Nb1 O4 W1 (space group Cmmm, no. 65), biaxial ε_∥ = +1.6%, (001) plane by PW91 (remark: doubtful: the average over energy may be far from the value at the Fermi level itself, and can even change the other way) -> density of states within about 0.2 eV of the Fermi level 0.509 states/eV per atom
Ca1 O2 Os1 Se1 (space group P4/mmm, no. 123) by SevenNet-0 (machine-learned potential) -> volume 16.1 Å³/atom
Ge1 Pt2 (space group Pnma, no. 62) by PET-OMat-S (machine-learned potential) -> energy of formation -0.35 eV/atom
Ge2 La1 Pd2 (space group I4/mmm, no. 139) by PBE -> density of states within about 0.2 eV of the Fermi level 0.549 states/eV per atom
Hg2 Mg1 O3 (space group Cmc2_1, no. 36) by PBEsol -> density 8.497 g/cm³, mean distance to the nearest neighbour 2.058 Å, lattice constant a 10.64 Å, lattice constant b 6.218 Å, lattice constant c 5.595 Å, mean distance from the Hg site to its 4 nearest neighbours 2.269 Å
AlN (space group Fm-3m) by LDA -> shear modulus (Hill average) 242.8 GPa, Young's modulus (Hill average) 559.1 GPa, elastic constant C11 466.7 GPa, elastic constant C12 167.8 GPa, elastic constant C44 336.0 GPa; vs observed: AlN (P63mc): shear modulus 131 GPa (ceramic, average over several tests, plate impact tests); AlN (hexagonal, P63mc): Young's modulus 345 GPa
C3 Ge1 Pb4 (space group P-4m2, no. 115), biaxial ε_∥ = -2%, (001) plane by r2SCAN -> strain normal to the (001) plane 2.189 %
GeO2 (space group C2/m) by PBE -> volume 11.3 Å³/atom; vs observed: GeO2 (P42/mnm): volume 9.21 Å³/atom (diffraction)
Cd1 Hg1 S2 (space group P-4m2, no. 115), strained +2.25% in shear between [110] and [001] by HSE06@PBE -> calculated smallest direct gap 1.153 eV
hexagonal close-packed nickel by ADP (force field) -> elastic Debye temperature 419.6 K; vs observed: Ni (phase not stated): Debye temperature 450 K (limit as T approaches 0 K)
tin dioxide (space group Fd-3m, no. 227) by PBEsol -> calculated smallest direct gap 1.945 eV; vs observed: SnO2 (P42/mnm): band gap 3.5 eV (approximate)
hexagonal close-packed zirconium by SevenNet-0 (machine-learned potential) -> lowest optical phonon at the zone centre (negative if imaginary) 57.41 cm⁻¹
2H-zinc sulfide, [11-20] axis strained uniaxially by +2.4% by Stillinger-Weber (force field) -> volume 19.9 Å³/atom; vs observed: unstrained ZnS (P63mc): volume 19.81 Å³/atom (diffraction)
Ga1 Ge1 Ta3 V3 (space group R3, no. 146) by PBEsol -> energy of formation -0.19 eV/atom
iridium monosilicide (space group F-43m, no. 216) by r2SCAN -> density of states within about 0.2 eV of the Fermi level 0.353 states/eV per atom, mean Fermi velocity 8.780 10⁵ m/s
B4 Cr1 Fe1 (space group P-6m2, no. 187), [1-100] axis strained uniaxially by -1% by LDA -> density of states within about 0.2 eV of the Fermi level 0.476 states/eV per atom